{"formula": "GeSiO4", "sg": "C2", "case": "+1.6% biaxial strain in the (001) plane", "xc": "PBE", "remark": "doubtful", "hole mass (harmonic mean over directions) [m_e]": 3.321}
{"formula": "PdPtGeSi", "sg": "Pm", "case": "+3% biaxial strain parallel to (010), zero out-of-plane strain", "xc": "PBEsol", "density of states within about 0.2 eV of the Fermi level [states/eV per atom]": 0.275, "energy relative to the unstrained cell [meV/atom]": 28.56, "mean in-plane stress, positive in tension [GPa]": 8.977}
{"formula": "WS2", "sg": "P63/mmc", "case": "at the lattice parameters of WSe2", "experimental value": "WS2 (P63/mmc): smallest direct gap 1.97 eV (roughly, as the A exciton's energy, at an unstated temperature, by spectroscopic ellipsometry, on exfoliated multilayer flakes)", "xc": "B3PW91", "calculated band gap [eV]": 1.5}
{"formula": "CdO", "sg": "P4/nmm", "case": "on the lattice of SnO", "xc": "LDA", "lowest optical phonon at the zone centre (negative if imaginary) [cm⁻¹]": -220.6}
{"formula": "ordered K0.5Li0.5Ta0.5Nb0.5O3", "sg": "R3", "xc": "PBEsol", "calculated band gap [eV]": 2.7}
{"formula": "PbSb2O6-type CaSb2O6", "sg": "P-31m", "xc": "PBEsol", "remark": "without LO-TO splitting", "highest zone-center phonon frequency [cm-1]": 648}
{"formula": "Al3LaBa2O9", "sg": "P-3m1", "xc": "LDA", "remark": "doubtful", "density of states within about 0.4 eV of the Fermi level [states/eV per atom]": 0.543}
{"formula": "SiGa", "sg": "F-43m", "xc": "PBE", "volume [Å³/atom]": 23}